When Ag3HfF7 in Cm (+1.2% [100] uniaxial strain) is calculated with r2SCAN meta-GGA, the unit-cell parameter a is 7.807 angstrom, the b is 7.471 angstrom, the length of lattice vector c is 6.255 angstrom, the crystal density is 6.704 g cm⁻³, the average nearest-neighbour interatomic distance is 2.131 angstrom and the shortest Ag–neighbor distance in the first coordination shell is 2.300 angstrom.

We ran r2SCAN+D3(BJ) on C28H16S2 in P21/c (external pressure of 6 GPa) and found that its min. optical phonon freq. at Γ (imag. as negative) is 38.97 cm-1.

We ran rVV10 on C7H5P in Pc and found that its average volume per atom is 12 A^3/atom.

We ran GGA-PBEsol on AlB2-type NbB2 and found that its bulk modulus is 302 GPa.

When OsAl2B2 in P4/mbm (on the lattice of FeAl2B2) is calculated with GGA-PBEsol, the density of states within about 0.2 eV of the Fermi energy is 0.249 states/eV per atom, the Voigt–Reuss–Hill shear modulus is 176.6 GPa, the Young's modulus (Voigt–Reuss–Hill average) is 451.5 GPa, the second-order elastic constant C11 is 766.8 GPa, the second-order elastic constant C12 is 194.1 GPa and the second-order elastic constant C13 is 174.1 GPa.

When Ta3B4 in Immm (+0.75% [001] uniaxial strain) is calculated with PET-OMat-S (machine-learned potential), the average volume per atom is 10 A^3/atom. Measurements on unstrained Ta3B4 (Immm) find a volume of 10.30 Å³/atom (diffraction).

When Nb5W4Co in P4/mmm is calculated with GGA-PBEsol (remark: not the ground state; doubtful), the density of states within about 0.2 eV of the Fermi energy is 0.790 states/eV per atom.

When Yb4Sb2O in I4/mmm is calculated with PBEsol+SOC (remark: 4f levels left out), the calculated band gap Eg is 0.2 eV.

We ran DFT-LDA on In2O3 in Pbcn (applied [001]–[010] shear of +1.2%) and found that its energy relative to the unstrained structure is 0.321 meV per atom and its shearing stress is 0.701 GPa.

We ran HSE06 hybrid DFT on CuAlSSe in Pc (P1 order with 50% unlike pairs) and found that its ΔEf is -0.9 eV atom⁻¹.

We ran r2SCAN+SOC on ordered In0.5Ga0.5P0.5Sb0.5 in P3m1 and found that its density of states within about 0.2 eV of the Fermi energy is 0.101 states/eV per atom.

When TiAgPtAl in I-4m2 is calculated with SevenNet-0 (machine-learned potential), the second-order elastic constant C11 is 182.3 GPa, the second-order elastic constant C12 is 142.1 GPa, the second-order elastic constant C13 is 157.6 GPa, the second-order elastic constant C33 is 160.4 GPa and the second-order elastic constant C44 is 10.81 GPa.